{"formula": "ordered Hf0.25Zr0.75O2", "sg": "Amm2, no. 38", "case": "(001) plane strained biaxially by -3%, remaining dimensions unchanged", "xc": "vdW-DF-cx", "remark": "doubtful", "hole mass (harmonic mean over directions) [m_e]": 1.181}
{"formula": "IrO2", "sg": "P42/mnm", "xc": "PET-MAD-S 1.6 (machine-learned potential)", "volume [Å³/atom]": 10.6, "expt.": "volume = 10.68 Å³/atom (diffraction)"}
{"formula": "C15 HfMo2", "xc": "r²SCAN", "formation energy [eV/atom]": -0.17, "expt.": "formation enthalpy = -19.2 kJ/mol, or -0.06633 eV/atom (powder, high-temperature direct synthesis calorimetry)"}
{"formula": "PtAu", "sg": "P4/mmm, no. 123", "case": "+1% isotropic strain within the (110) plane", "xc": "GGA-PBE", "density of states within about 0.2 eV of the Fermi level [states/eV per atom]": 0.799, "mean Fermi velocity [10⁵ m/s]": 4.881, "energy relative to the unstrained cell [meV/atom]": 0.760, "mean in-plane stress, positive in tension [GPa]": 0.564}
{"formula": "Ti3GeO8", "sg": "Cmmm, no. 65", "case": "(010) plane strained biaxially by +2.4%, remaining dimensions unchanged", "xc": "MACE-MPA-0 (machine-learned potential)", "energy relative to the unstrained cell [meV/atom]": 20.00, "mean in-plane stress, positive in tension [GPa]": 12.11}
{"formula": "EuSnN2", "sg": "P3m1, no. 156", "case": "+1.6% isotropic strain within the (0001) plane", "xc": "r²SCAN", "magnetic moment [μB/atom]": 1.64}
{"formula": "Zn4SSe2Te", "sg": "I-4", "xc": "GGA-PBE", "remark": "without LO-TO splitting", "highest zone-center phonon [cm-1]": 269}
{"formula": "hcp aluminum", "case": "hexagonal close-packed starting structure", "xc": "revPBE+D3(BJ)", "density of states within about 0.2 eV of the Fermi level [states/eV per atom]": 0.399, "shear modulus (Hill average) [GPa]": 32.87, "Young's modulus (Hill average) [GPa]": 88.01, "energy relative to the fcc structure [meV/atom]": 39.06, "expt.": "Al (Fm-3m): Young's modulus = 70.3 GPa (isotropic); Al (fcc, Fm-3m): shear modulus = 26 GPa"}